Simulation summary

With PBEsol, we obtain for MoMnIr6 (P-6m2) (remark: not the ground state) a density of states within about 0.2 eV of the Fermi level of 0.791 states/eV per atom, a spin polarisation near the Fermi level of 44.03 % and a largest spin moment on one atom of 2.505 μB.

Calculations on tetragonal strontium hafnate (I4/mcm) (+1.5% [110] uniaxial strain, lateral dimensions fixed) with LDA (remark: doubtful) yield a hole mass (harmonic mean over directions) of 2.401 m_e.

With PBEsol, we obtain for a two-dimensional (2D) nanosheet of FeOCl (ferric oxychloride) (remark: not the ground state) a work function of 6.30 eV.

With PBEsol, we obtain for Ca2Mg5Si3 (P4mm) a density of states within about 0.2 eV of the Fermi level of 0.291 states/eV per atom.

With PBEsol, we obtain for CsCu2P (I4_1/amd) a mean electron mass of 0.41 electron masses.

Calculations on ordered Mg0.5Zn0.5S0.5Se0.5 (P6_3mc) with r²SCAN yield an energy of formation of -1.24 eV per atom.

With HSE06, we obtain for La (I4/mmm) a theoretical band gap of 0.00 eV. When La (Fm-3m) is measured, the band gap is 0 eV (a metal, no gap).

Calculations on GeI4 (C2/c) with rev-vdW-DF2 yield a volume of 41.6 Å³ per atom. Measurements on GeI4 (Pa-3) find a volume of 42.02 Å³/atom (diffraction).